Calculated properties

formula; space group; functional; remark; highest Γ-point phonon frequency [cm-1]; experimental value
2H-WS2; P63/mmc; r2SCAN+D3(BJ); without LO-TO splitting; 444; highest zone-centre phonon 438 cm⁻¹ (at 300 K, by infrared reflectance, on a pressed pellet)